PBE+SOC run on fcc palladium, -3% biaxial strain in the (001) plane finished: resistivity times mean free path, ρλ (in the basal plane) = 4.002 10⁻¹⁶ Ω m², resistivity times mean free path, ρλ (along c) = 4.292 10⁻¹⁶ Ω m²
GFN1-xTB (tight binding) run on In3BN4 (R-3m) (remark: without LO-TO splitting) finished: top optical phonon = 389 cm-1
rev-vdW-DF2 run on Zn2STe (P-4m2, no. 115) finished: volume = 24.1 Å³/atom
RPBE run on rock-salt ScP (Fm-3m) finished: density of states within about 0.2 eV of the Fermi level = 0.124 states/eV per atom, Drude plasma energy (mean over directions) = 2.803 eV, resistivity times mean free path, ρλ (mean over directions) = 43.72 10⁻¹⁶ Ω m²
WC run on rock-salt BaTe (Fm-3m), +2% biaxial strain in the (001) plane, other dimensions held finished: hole mass (harmonic mean over directions) = 0.358 m_e
GGA-PBEsol run on wurtzite CdS (P63mc), at 1.5 GPa finished: elastic Debye temperature = 210.0 K; vs measured: CdS (wurtzite, P63mc) at ambient pressure: Debye temperature 219 K (0 K)
PET-OMAD-S (machine-learned potential) run on ZrTa2C3 (Immm, no. 71) finished: bulk modulus = 277 GPa
r²SCAN run on rocksalt silicon carbide (Fm-3m, no. 225) finished: volume = 8.2 Å³/atom; vs measured: SiC (24-layer polytype, R3m): volume 10.37 Å³/atom (diffraction)
GGA-PBEsol run on wurtzite zinc oxide, at 12 GPa finished: shear modulus (Hill average) = 28.44 GPa, Young's modulus (Hill average) = 81.43 GPa, elastic constant C11 = 237.9 GPa, elastic constant C12 = 185.2 GPa, elastic constant C13 = 172.2 GPa; vs measured: ZnO (P63mc) at ambient pressure: shear modulus 47 GPa, Young's modulus 123.5 GPa (bulk reference value, conventional grain size); ZnO (hexagonal, P63mc) at ambient pressure: C11 207 GPa (single crystal, 293 K, ultrasonic); ZnO (wurtzite, P63mc) at ambient pressure: C12 117.7 GPa (298 K); ZnO (zincite, P63mc) at ambient pressure: C13 105.1 GPa (single crystal, 298 K)
r²SCAN run on MoPt2 (Immm, no. 71) finished: lattice constant a = 2.760 Å, lattice constant b = 3.961 Å, lattice constant c = 8.314 Å, density = 17.76 g/cm³, mean distance to the nearest neighbour = 2.731 Å; vs measured: a = 2.765, b = 3.938, c = 8.296 Å (diffraction, on the paper's own axes)
GGA-PBEsol run on Hf2CN (P-6m2) finished: density of states within about 0.2 eV of the Fermi level = 0.220 states/eV per atom
MEAM (force field) run on bcc lithium, -1.6% biaxial strain in the (001) plane finished: energy relative to the unstrained cell = 0.617 meV/atom, mean in-plane stress, positive in tension = 0.005 GPa